Computed values

We ran HISS+SOC on tetragonal AlTaZn₂ in P4/mmm and found that its V/N is 15.0 Å³ per atom.

In experiments on Li3Sb (Fm-3m), the volume is 17.75 Å³/atom (diffraction). When β-lithium antimonide is calculated with PET-OMat-S+D3(BJ) (machine-learned potential), the V/N is 16.0 Å³ per atom.

When SeO2 (P42/mbc) is measured, the volume is 14.58 Å³/atom (139 K, diffraction). We ran MACE-MPA-0+D3(BJ) (machine-learned potential) on SeO2 in P42/mbc and found that its V/N is 14.8 Å³ per atom.

We ran DFT (r2SCAN) on cubic Ni₄PdPt in F4̄3m and found that its V/N is 12.1 Å³ per atom.

When monoclinic Ca₂MgSe₃Te₃Y₃ in Cm is calculated with N12, the V/N is 25.6 Å³ per atom.

We ran DFT (PBEsol) on LaZn2P2 in I4/mmm and found that its V/N is 18.0 Å³ per atom.

When monoclinic Br₂I₂MoO in C2/m (+1.5% equibiaxial strain in (001)) is calculated with rVV10, the V/N is 28.8 Å³ per atom.

When tetragonal Al₂Ir₃Ta in P4/mmm is calculated with DFT (r2SCAN), the V/N is 14.2 Å³ per atom.

We ran DFT (PBEsol) on GdScCu2O2Te2 in P4mm and found that its V/N is 17.3 Å³ per atom.

When monoclinic Ga₃GeMg₆Si₂ in C2 (-1.6% equibiaxial strain in (001)) is calculated with DFT (PBEsol), the V/N is 18.8 Å³ per atom.

When trigonal Al₃CuLu₂ in P3m1 is calculated with DFT (r2SCAN), the V/N is 19.2 Å³ per atom.

When tetragonal LaNbRu₃Ta in I4/mmm is calculated with PET-OMat-S (machine-learned potential), the V/N is 18.3 Å³ per atom.

We ran PET-OMAD-S (machine-learned potential) on rhombohedral Al₃Ga₄P₃Sb₄ in R3m and found that its V/N is 24.9 Å³ per atom.

We ran DFT-LDA on cubic HfPtZn₂ in F4̄3m and found that its V/N is 15.2 Å³ per atom.

When tetragonal CuYZn₅ in P4/mmm is calculated with hybrid DFT (HSE06), the V/N is 17.9 Å³ per atom.

When rhombohedral InGaZnO₄ (IGZO) in R3m (+1% equibiaxial strain in (0001)) is calculated with DFT (PBEsol), the V/N is 11.8 Å³ per atom.

When rhombohedral ordered Ga₀.₆Al₀.₄P₀.₈As₀.₂ in R3m is calculated with DFT (r2SCAN), the V/N is 20.8 Å³ per atom.

We ran DFT (r2SCAN) on orthorhombic ordered In₀.₇₅Al₀.₂₅As₀.₇₅P₀.₂₅ in Pmm2 and found that its V/N is 26.2 Å³ per atom.

When chalcopyrite cadmium tin arsenide in I4̄2d (-1% equibiaxial strain in (100)) is calculated with r²SCAN+rVV10, the V/N is 27.7 Å³ per atom.

When rhombohedral CdGa₂Se₂ in R3̄m is calculated with DFT (r2SCAN), the V/N is 27.5 Å³ per atom.

When In3GaAsSb3 in Pm is calculated with MACE-MPA-0 (machine-learned potential), the V/N is 33.0 Å³ per atom.

We ran DFT-LDA on B1 magnesium selenide and found that its V/N is 19.6 Å³ per atom.

We ran DFT (PBEsol) on monoclinic NiV₄ in C2/m and found that its V/N is 12.3 Å³ per atom.

When tetragonal CaNi₂Zn₂ in I4/mmm is calculated with hybrid DFT (HSE06), the V/N is 16.6 Å³ per atom.